Experimentally, Y2O3 (Ia-3) has a volume of 14.87 Å³/atom (diffraction). PET-OMAD-S (machine-learned potential) predicts that hexagonal yttria (space group P-3m1) has a volume of 13.2 Å3/atom. GGA-PBE gives Rb2Sn4Cl5Br5 (space group Cm) a mean nearest-neighbour (NN) distance of rubidium for a coordination number of 10 of 3.672 angstrom. rev-vdW-DF2 gives Ge substituting for Mn in MnPS3 (space group C2/m) (1 in 6) a substitutional energy of 0.84 eV. vdW-DF-cx gives NbNO (space group C2/m) a formation energy of -2.03 eV per atom. As measured, Se (phase not stated) has a work function of 5.9 eV (clean surface in vacuum). r²SCAN+D4 gives the (110) surface of Se (space group Pbam) (10.9 Å film) a WF of 5.05 eV. GGA-PBEsol gives intermetallic IrCo6 (10-11) (space group R-3) (d_slab = 4.2 Å) a surface energy per unit area of 2.91 J/m2. SCAN predicts that a neutral native titanium interstitial in TiSn3S8 (titanium tin sulfide) (space group R-3m) (relative to the pure elements, supercell of 24 atoms) (remark: doubtful: it includes the strain energy of another functional's geometry) has an E_form of -2.26 eV. Measurements on AlAs (F-43m) find an electron affinity of 3.5 eV (300 K). r²SCAN+D4 predicts that wurtzite aluminum arsenide (10-10) (space group P6_3mc) (d_slab = 10.4 Å) has an EA of 3.74 eV. GGA-PBE predicts that PbMg2S3O12 (space group P6_3/m) has a volume of 13.7 Å3/atom. DFT-LDA predicts that Hf2CN (10-10) (space group R-3m) (d_slab = 3.7 Å) has an average nearest-neighbor distance ⟨d_NN⟩ of 2.050 angstrom, a slab thickness d between the centres of the outermost atoms of 3.694 angstrom and a shortest interatomic distance of 1.971 angstrom. rev-vdW-DF2 gives ordered Sn0.5Ge0.5Se0.75Te0.25 (space group Pm) a CBM effective mass of 0.33 m_0. GGA-PBEsol predicts that Zn substituting for Si (next to 2 Co, 3 Ni, 1 Pt and 2 Si) in CoPtNi2Si4 (space group P21/m) (6.25% Zn) has a lattice parameter a of 7.851 angstrom, a lattice parameter b of 3.276 angstrom, a c lattice constant of 7.874 angstrom, a mean distance between the dopant and its 8 nearest neighbours of 2.561 angstrom and a per-atom volume change ΔV/V_0 of 0.264 %.